Simulation summary

Compound, Symmetry, Case, expt., Method, Remark, Volume per atom [Å^3/atom]
Sc4TiMnNi6, "P-3m1, #164", -, -, DFT-r2SCAN, -, 14.5
ScOBr (scandium oxide bromide), "Pmmn, #59", -, "volume 20.36 Å³/atom (293 K, diffraction)", r2SCAN+D3(BJ), -, 20.2
CaFe2Si2, "I4/mmm, #139", uniaxial strain ε = -2% along [001], -, DFT-HSE06, doubtful, 15.4
SrCuZnAs2, "I-4m2, #119", -, -, PET-MAD-S 1.6 (machine-learned potential), -, 20.5
WCoGe, "Pnma, #62", -, -, DFT-PBEsol, -, 13.1
BaZrN2, P4/nmm, +3% uniaxial strain along [001], -, DFT-HSE06, -, 18.3
MnAl2Ge, "Cmcm, #63", "collinear AFM, moments changing sign from one (100) plane to the next", -, DFT (LDA), -, 14.1
SrCuPb, "P6_3/mmc, #194", -, -, DFT-HSE06, doubtful: it relaxed to a cell whose proportions differ from the given one's by over 8%, 28.4
CaIn2Te4, "I422, #97", "(001) biaxial strain, ε = -4.5%", -, PET-OMAD-S (machine-learned potential), -, 30.3
PuSn, Fm-3m, -, -, MACE-MPA-0 (machine-learned potential), not the ground state, 32.0
SbGaCl6, "R-3, #148", -, SbGaCl6 (P21/c): volume 29.48 Å³/atom (diffraction), DFT-PBEsol, -, 24.0
TiNi5, "Cmmm, #65", -, -, DFT-r2SCAN, -, 11.1